Calculated properties

Within r2SCAN+SOC, the (11-20) surface of Nb2CSb MAX phase in P63/mmc (8.3 Å film) (remark: doubtful: it includes the strain energy of another functional's geometry) is found to have a surface energy σ of 1.90 J m-2.
Within r²SCAN, the (11-20) Sc3AlN4 surface in R-3m (4.7 Å thick layer) is found to have a valence band maximum below the vacuum level of 3.50 eV.
Within PBE+D3(BJ), a neutral I vacancy defect in BiSeI in Pnma (supercell size: 24 atoms, reference: pure elements) is found to have a formation enthalpy of 2.42 eV.
Within GGA-PBEsol, the (100) InAl2P3 surface in I-4m2 (7.9 Å thick layer) is found to have an electron affinity χ of 4.33 eV.
Within MACE-MPA-0+D3(BJ) (machine-learned potential), InGa2N3 in Cm is found to have an E_form of -0.38 eV atom⁻¹.
The (010) surface of W3MoSi8 in Cmmm (7.9 Å film) was studied in GGA-PBE, where its surface energy σ equals 2.39 J m-2.
Lu2TaNbO8 in P2 was studied in HSE06@PBE, where its calculated largest spacing between adjacent energy levels near the Fermi level equals 5.628 eV and its calculated ε(lowest unoccupied) − ε(highest occupied) equals 5.628 eV.
A neutral Ti-on-W antisite (site 1 of 2) in TiW2HfSi4 in Pmm2 (32-atom cell) was studied in rSCAN, where its electronic DOS in a window of about ±0.4 eV centered on the Fermi energy equals 0.472 states/eV per atom.
Within PET-OMat-S (machine-learned potential), a neutral Ge vacancy in GeSi3C3Sn in Cm (32-atom cell, from the pure elements) is found to have a formation enthalpy of 1.69 eV.
InGaAsBi in Pmm2 (biaxially strained by +2.4% in the (100) plane (tetragonal {100})) was studied in RPBE, where its electronic DOS in a window of about ±0.4 eV centered on the Fermi energy equals 0.166 states/eV per atom.
A (0001)-oriented surface of geikielite (MgTiO3) in R-3 (4.7 Å thick layer) was studied in GGA-PBE, where its valence band maximum below the vacuum level equals 4.12 eV.
A F atom occupying an O lattice site (next to 2 Hf) in PbSrHfTiO6 in Pmm2 (8.33% F doping) was studied in GGA-PBEsol, where its a-axis lattice constant equals 5.622 Å, its b equals 5.712 Å and its ΔV/V (per-atom volumes) equals 2.006 %.
Within rSCAN, a neutral Nb vacancy defect in K2TaNbO6 in Fm-3m (periodic cell with 40 atoms) is found to have a total spin moment ms of the cell of 5 μB and a highest spin magnetic moment among all atomic sites of 0.530 μB.
Within HSE06@PBE, the (11-20) Cd2SSe surface in P3m1 (4.2 Å thick layer) is found to have a valence band maximum below the vacuum level of 6.62 eV.
Within GGA-PBE, a Sb atom occupying a Ge lattice site (site 1 of 4) in PbSi4CGe4 in Imm2 (5% Sb doping) is found to have an electronic DOS in a window of about ±0.4 eV centered on the Fermi energy of 0.204 states/eV per atom.
Within GGA-PBEsol, the (100) V3B4 surface in Immm (4.4 Å thick layer) is found to have an average distance from each atom to its closest neighbor of 1.927 Å, a z_max − z_min of the slab's atomic positions of 2.958 Å and a shortest nearest-neighbor distance of 1.707 Å.
the (001) Al surface (8.0 Å thick layer) was studied in MEAM (force field), where its surface energy σ equals 0.85 J m-2. Measurements on Al (Fm-3m) find a mean surface energy of 0.98 J/m².
Within GGA-PBEsol, the (100) surface of Ba2PdO3 in Immm (3.9 Å film) (remark: doubtful: it includes the strain energy of another functional's geometry) is found to have a surface energy σ of 0.78 J m-2.
A 2D sheet of In2SSe was studied in HSE06@PBE (remark: doubtful), where its electron affinity χ equals 4.52 eV.
Within PBE+D4, the (110) ZnSe surface (8.0 Å thick layer) is found to have an electron affinity χ of 3.70 eV. In experiments on the (110) surface of ZnSe (F-43m), the electron affinity is 4.12 eV ((110) face, photoemission ionisation energy minus band gap).
A S atom occupying an As lattice site in Al4P3As in R3m (1/4 substitution) was studied in DFT-LDA, where its calculated largest spacing between adjacent energy levels near the Fermi level equals 1.316 eV and its calculated ε(lowest unoccupied) − ε(highest occupied) equals 0.000 eV.
Within GGA-PBEsol, the (100) surface of NbS2 in P42/mnm (9.0 Å film) is found to have a work function of 5.49 eV.
Within MACE-MPA-0 (machine-learned potential), the (11-20) δ-WN surface in P-6m2 (8.5 Å thick layer) is found to have a surface energy σ of 2.22 J m-2.
The (010) surface of GeSi2N4 in P21/m (7.4 Å film) was studied in GGA-PBEsol, where its electron affinity χ equals 4.80 eV.
A 2D sheet of Pt2SSe3 in P2/m (2-layer slab) was studied in r2SCAN+D3(BJ), where its electron affinity χ equals 4.67 eV.
Within GGA-PBEsol, a (11-20) slab of MgZnSe2 (approximately 8 Å thick, with Te on the outermost Se sites) is found to have an average distance from each atom to its closest neighbor of 2.462 Å, a vertical distance between the top and bottom atoms of 7.281 Å and a substituent–host nearest-neighbor distance in the film of 2.552 Å.
LiTi3S6 in P-3m1 was studied in AM05, where its electronic DOS in a window of about ±0.4 eV centered on the Fermi energy equals 0.348 states/eV per atom.
A (110)-oriented surface of hieratite (K2SiF6) (11.4 Å thick layer) was studied in PET-OMAD-S (machine-learned potential), where its surface energy σ equals 0.17 J m-2.
The (110) surface of CoCuAl in F-43m (5.8 Å film) was studied in DFT-LDA, where its electronic DOS in a window of about ±0.2 eV centered on the Fermi energy equals 1.075 states/eV per atom, its spin polarization around the Fermi energy equals -62.96 % and its highest spin magnetic moment among all atomic sites equals 1.055 μB.
Within r²SCAN, a neutral Ta-on-Nb antisite (site 1 of 2) in Ta2Nb4C3 in C2/m (27-atom cell) is found to have an electronic DOS in a window of about ±0.4 eV centered on the Fermi energy of 0.322 states/eV per atom.
Within r²SCAN, HfTi2ZrO8 in P422 is found to have an E_form of -3.58 eV atom⁻¹.
the (110) TiSnS4 surface in Imma (7.5 Å thick layer) was studied in GGA-PBEsol, where its surface energy σ equals 0.36 J m-2.